Crystal  Symmetry  Case  Theory  Remark  Result  measured
In₂GaAl₃P₆  P3m1, #156  neutral P vacancy (site 1 of 6), simulation box of 36 atoms  PBEsol+D3(BJ)  doubtful  computed largest gap near EF 0.481 eV  -
TlHClBr  Cm, #8  -  DFT (r2SCAN)  -  computed largest gap near EF 3.858 eV; computed highest occupied to lowest unoccupied eigenvalue gap 3.858 eV  -
ordered GeS₀.₁₂₅Se₀.₈₇₅  Pm, #6  Ga dopant on a Ge site (site 4 of 6), 12.5% Ga substitution  hybrid DFT (HSE06)  -  computed largest gap near EF 0.721 eV; computed highest occupied to lowest unoccupied eigenvalue gap 0.000 eV  -
Mg₆SiO₈  Fm3̄m, #225  -  hybrid DFT (HSE06)  -  computed largest gap near EF 6.832 eV; computed highest occupied to lowest unoccupied eigenvalue gap 6.832 eV  -
Ag2CdSiS4  Pmn21  Bi substituting for S (site 1 of 3), 1 in 16  AM05  doubtful: the moment doesn't fit the electron count, so bands are partly filled on this k-mesh  computed largest gap near EF 0.382 eV; computed highest occupied to lowest unoccupied eigenvalue gap 0.000 eV  undoped Ag2CdSiS4 (Pmn21): band gap 2.56 eV (powder, diffuse reflectance)
1T-HfS₂  P3̄m1, #164  Ba dopant on a Hf site, 1/9 substitution  hybrid DFT (HSE06)  -  computed largest gap near EF 1.432 eV; computed highest occupied to lowest unoccupied eigenvalue gap 0.568 eV; total spin moment per cell 1.994 Bohr magnetons; largest atomic spin magnetic moment 0.243 Bohr magnetons  undoped HfS2 (P-3m1): band gap 1.9 eV
Al₆NP₄As  Pm, #6  neutral N-on-P antisite defect (site 1 of 4), simulation box of 24 atoms  DD-r2SCANH  -  computed largest gap near EF 1.094 eV; computed highest occupied to lowest unoccupied eigenvalue gap 1.094 eV  -
K2FeCuC6N6  P-1  neutral K vacancy, 32-atom cell  hybrid DFT (HSE06)  doubtful  computed largest gap near EF 1.802 eV  -
SnSi2N4  Pm  Ga substituting for Si (site 3 of 4), 1 in 8  DFT (r2SCAN)  -  computed largest gap near EF 2.242 eV; computed highest occupied to lowest unoccupied eigenvalue gap 0.000 eV  -
Ga₂BN₃  Imm2, #44  -  GW (G₀W₀@r2SCAN)  -  computed largest gap near EF 4.051 eV; computed highest occupied to lowest unoccupied eigenvalue gap 4.051 eV  -
t-LaVO₄  -  Sr dopant on a vanadium site, 1/6 substitution  hybrid DFT (HSE06)  doubtful  computed largest gap near EF 1.940 eV  undoped LaVO4 (monoclinic monazite, P21/c): band gap 3.5 eV (powder)
ordered Ga₀.₄Al₀.₆P₀.₂As₀.₈  Imm2, #44  neutral Al-on-As antisite defect (site 2 of 4), simulation box of 30 atoms  DD-r2SCANH  doubtful: the moment doesn't fit the electron count, so bands are partly filled on this k-mesh  computed largest gap near EF 0.382 eV; computed highest occupied to lowest unoccupied eigenvalue gap 0.000 eV; total spin moment per cell 1.75 Bohr magnetons; largest atomic spin magnetic moment 0.258 Bohr magnetons  -